First-principles data

Calculations on Co$_{3}$Pd$_{5}$FeNi$_{3}$ (P31m) with DFT (PBE) yield a total magnetic moment per atom of 1.01 Bohr magnetons per atom. Calculations on a (100)-oriented surface of SnCuMn$_{2}$ (Ama2) (d$_{slab}$ = 6.4 Å) with DFT (LDA) yield a total magnetic moment per atom of 1.63 Bohr magnetons per atom. Calculations on L10 NiFe (P4/mmm) with DFT (LDA) yield a total magnetic moment per atom of 1.57 Bohr magnetons per atom. Experimentally, NiFe (alloy, Fm-3m) has a saturation moment per atom of 1.64 μB (magnetic induction). With DFT (PBE), we obtain for a thin (001)-oriented layer of iron monoboride (about 7 Å thick, with gallium in place of the outermost boron) a total magnetic moment per atom of 0.72 Bohr magnetons per atom. With DFT (r2SCAN), we obtain for WMoV$_{2}$O$_{8}$ (P1) a total magnetic moment per atom of 0.50 Bohr magnetons per atom. With DFT (LDA), we obtain for a (110)-oriented surface of NiCoSi$_{2}$ (Pmm2) (d$_{slab}$ = 4.4 Å) a total magnetic moment per atom of 0.00 Bohr magnetons per atom. With rev-vdW-DF2, we obtain for FeOCl (Pmmn) a total magnetic moment per atom of 1.30 Bohr magnetons per atom. Calculations on a thin (001)-oriented layer of Zr$_{2}$Cu (about 11 Å thick, with hafnium in place of the outermost zirconium) with DFT (PBEsol) yield a total magnetic moment per atom of 0.31 Bohr magnetons per atom. With DFT (r2SCAN), we obtain for a two-dimensional crystal of Cr$_{2}$O$_{2}$BrCl a total magnetic moment per atom of 1.00 Bohr magnetons per atom. Calculations on a (110)-oriented surface of manganese pyrovanadate (C2/m) (d$_{slab}$ = 5.0 Å) with DFT (PBEsol) yield a total magnetic moment per atom of 0.91 Bohr magnetons per atom. Calculations on trirutile iron tellurate with revPBE yield a total magnetic moment per atom of 0.29 Bohr magnetons per atom. With DFT (r2SCAN), we obtain for a two-dimensional crystal of FeMnSSe (Pmm2) (2-layer) (remark: doubtful: the cells may be in different spin or electronic states, so their differences needn't come from the stated change) a total magnetic moment per atom of 1.91 Bohr magnetons per atom. With r2SCAN+rVV10, we obtain for hexagonal VBaSe$_{3}$ (P6$_{3}$/mmc) a total magnetic moment per atom of 0.20 Bohr magnetons per atom. With DFT (LDA), we obtain for nickel (Fm$\bar{3}$m) a total magnetic moment per atom of 0.60 Bohr magnetons per atom. In the lab, it shows a saturation moment per atom of 0.6 μB (fcc). With DFT (PBEsol), we obtain for a (010)-oriented surface of sodium cobalt oxide (Pmmn) (d$_{slab}$ = 6.5 Å) a total magnetic moment per atom of 0.50 Bohr magnetons per atom. With DFT (PBE), we obtain for a (11$\bar{2}$0)-oriented surface of iron palladium (R$\bar{3}$m) (d$_{slab}$ = 8.1 Å) a total magnetic moment per atom of 1.68 Bohr magnetons per atom. With revPBE, we obtain for NiFe$_{3}$B$_{2}$ (Fmm2) a total magnetic moment per atom of 0.99 Bohr magnetons per atom. Calculations on cobalt aluminide (P$\bar{6}$m2) with DFT (LDA) yield a total magnetic moment per atom of 0.21 Bohr magnetons per atom. Calculations on the (0001) surface of hcp Co (P63/mmc) (14.1 Å film) with DFT (LDA) yield a total magnetic moment per atom of 1.58 Bohr magnetons per atom. With DFT (LDA), we obtain for L10 PdNi a total magnetic moment per atom of 0.53 Bohr magnetons per atom. With DFT (LDA), we obtain for a two-dimensional crystal of Fe$_{2}$STe (P2$_{1}$/m) (1-layer-thick film) a total magnetic moment per atom of 0.25 Bohr magnetons per atom. Calculations on a (001)-oriented surface of manganese monogermanide (P2$_{1}$3) (d$_{slab}$ = 9.5 Å) with DFT (PBE) yield a total magnetic moment per atom of 1.15 Bohr magnetons per atom. With AM05, we obtain for Fe5Ni (Cmmm) a total magnetic moment per atom of 1.95 Bohr magnetons per atom. With DFT (LDA), we obtain for Heusler SnCo$_{2}$V a total magnetic moment per atom of 0.65 Bohr magnetons per atom. When SnCo2V (Fm-3m) is measured, the saturation moment per atom is 0.302 μB (L2_1 Heusler).